{"formula": "CsCrF3", "sg": "P4/mmm", "xc": "r2SCAN+U", "largest atomic magnetic moment [μB]": 3.20, "spontaneous magnetization [T]": 0.00, "E(lowest non-FM order) − E(FM) [meV per magnetic atom]": -10}
{"formula": "Co2(PO4)F", "sg": "I41/amd", "xc": "r2SCAN", "largest atomic magnetic moment [μB]": 2.58, "spontaneous magnetization [T]": 0.00, "E(lowest non-FM order) − E(FM) [meV per magnetic atom]": -20}
{"formula": "Pb3VO5", "sg": "Cmcm", "xc": "r2SCAN+U", "remark": "the magnetic order is undecided", "largest atomic magnetic moment [μB]": 0.73, "spontaneous magnetization [T]": 0.08, "E(lowest non-FM order) − E(FM) [meV per magnetic atom]": 0.0}
{"formula": "Li2CuBr4", "sg": "C2/m", "xc": "r2SCAN", "largest atomic magnetic moment [μB]": 0.50, "spontaneous magnetization [T]": 0.00, "E(lowest non-FM order) − E(FM) [meV per magnetic atom]": -10}
{"formula": "NaFeO2", "sg": "Fd-3m", "xc": "r2SCAN+U", "largest atomic magnetic moment [μB]": 4.02, "spontaneous magnetization [T]": 0.00, "E(lowest non-FM order) − E(FM) [meV per magnetic atom]": -2, "experimental value": "NaFeO2 (R-3m): saturation moment per atom = 1.25 μB (in a saturating field, pulsed-field magnetization to 25 T); NaFeO2 (β, Pna21): ordered moment = 4.2 μB (for Fe, 290 K)"}
{"formula": "VMnSb", "sg": "P4/nmm", "xc": "r2SCAN", "remark": "the magnetic order is undecided", "largest atomic magnetic moment [μB]": 3.56, "spontaneous magnetization [T]": 0.21, "unsigned degree of spin polarisation at EF [%]": 81}
{"formula": "CsTi2ICl4", "sg": "Cmmm", "xc": "r2SCAN+U+rVV10", "largest atomic magnetic moment [μB]": 1.49, "spontaneous magnetization [T]": 0.00, "E(lowest non-FM order) − E(FM) [meV per magnetic atom]": -85.4}
{"formula": "Mn2V4O13", "sg": "P-1", "xc": "r2SCAN+U", "largest atomic magnetic moment [μB]": 3.21, "spontaneous magnetization [T]": 0.00, "E(lowest non-FM order) − E(FM) [meV per magnetic atom]": -5}
{"formula": "Rb3CuO3", "sg": "P63/m", "xc": "r2SCAN", "remark": "the magnetic order is undecided", "largest atomic magnetic moment [μB]": 0.77, "spontaneous magnetization [T]": 0.15, "E(lowest non-FM order) − E(FM) [meV per magnetic atom]": 0.0}
{"formula": "RbMnCrSe2", "sg": "I-4m2", "xc": "HSE06", "largest atomic magnetic moment [μB]": 4.26, "spontaneous magnetization [T]": 0.00}
{"formula": "beta-cobalt(II) pyroarsenate", "sg": "C2/m", "xc": "r2SCAN", "largest atomic magnetic moment [μB]": 2.58, "spontaneous magnetization [T]": 0.00, "E(lowest non-FM order) − E(FM) [meV per magnetic atom]": -17}
{"formula": "NbCrSi", "sg": "P-62m", "xc": "r2SCAN", "largest atomic magnetic moment [μB]": 2.36, "spontaneous magnetization [T]": 0.58, "unsigned degree of spin polarisation at EF [%]": 29, "E(lowest non-FM order) − E(FM) [meV per magnetic atom]": 45}
{"formula": "iron(III) antimonate", "sg": "P2/c", "xc": "r2SCAN", "largest atomic magnetic moment [μB]": 3.92, "spontaneous magnetization [T]": 0.00, "E(lowest non-FM order) − E(FM) [meV per magnetic atom]": -37.1}
{"formula": "AlCr2WO8", "sg": "Imm2", "xc": "r2SCAN+U", "remark": "the magnetic order is undecided", "largest atomic magnetic moment [μB]": 2.26, "spontaneous magnetization [T]": 0.49, "E(lowest non-FM order) − E(FM) [meV per magnetic atom]": 1}
{"formula": "CoAuF6", "sg": "I4/m", "xc": "r2SCAN+U", "largest atomic magnetic moment [μB]": 2.97, "spontaneous magnetization [T]": 0.00, "E(lowest non-FM order) − E(FM) [meV per magnetic atom]": -2.3}
{"formula": "Mn2CrN4", "sg": "Fd-3m", "xc": "r2SCAN", "largest atomic magnetic moment [μB]": 2.84, "spontaneous magnetization [T]": 1.36, "unsigned degree of spin polarisation at EF [%]": 85, "E(lowest non-FM order) − E(FM) [meV per magnetic atom]": 37.5}
{"formula": "Gd2Cu5Ga12", "sg": "I4/mmm", "xc": "r2SCAN+rVV10", "remark": "the magnetic order is undecided", "largest atomic magnetic moment [μB]": 7.10, "spontaneous magnetization [T]": 0.52, "unsigned degree of spin polarisation at EF [%]": 4, "E(lowest non-FM order) − E(FM) [meV per magnetic atom]": 1}
{"formula": "LiCoFeF6", "sg": "P321", "xc": "r2SCAN+U", "remark": "the magnetic order is undecided", "largest atomic magnetic moment [μB]": 4.09, "spontaneous magnetization [T]": 0.16, "E(lowest non-FM order) − E(FM) [meV per magnetic atom]": -27}
{"formula": "CsK2CrO4", "sg": "I-42m", "xc": "r2SCAN+U", "remark": "the magnetic order is undecided", "largest atomic magnetic moment [μB]": 0.78, "spontaneous magnetization [T]": 0.07, "E(lowest non-FM order) − E(FM) [meV per magnetic atom]": 0.0}
{"formula": "V2F5", "sg": "C2", "xc": "r2SCAN+U+rVV10", "remark": "the magnetic order is undecided", "largest atomic magnetic moment [μB]": 1.95, "spontaneous magnetization [T]": 0.70, "unsigned degree of spin polarisation at EF [%]": 100, "E(lowest non-FM order) − E(FM) [meV per magnetic atom]": 3}
{"formula": "GdRuZn2", "sg": "Fm-3m", "xc": "r2SCAN", "largest atomic magnetic moment [μB]": 7.11, "spontaneous magnetization [T]": 1.36, "unsigned degree of spin polarisation at EF [%]": 6, "E(lowest non-FM order) − E(FM) [meV per magnetic atom]": 10}
{"formula": "KCoVO4·H2O", "sg": "Pmn21", "xc": "r2SCAN+U", "largest atomic magnetic moment [μB]": 2.58, "spontaneous magnetization [T]": 0.00, "E(lowest non-FM order) − E(FM) [meV per magnetic atom]": -5}
{"formula": "Na2Mn3Cl8", "sg": "R-3m", "xc": "r2SCAN+U+rVV10", "remark": "the magnetic order is undecided", "largest atomic magnetic moment [μB]": 4.50, "spontaneous magnetization [T]": 0.00, "E(lowest non-FM order) − E(FM) [meV per magnetic atom]": 0.0}
{"formula": "La2NiVO6", "sg": "P21/c", "xc": "r2SCAN+U", "largest atomic magnetic moment [μB]": 1.68, "spontaneous magnetization [T]": 0.00, "E(lowest non-FM order) − E(FM) [meV per magnetic atom]": -1.2}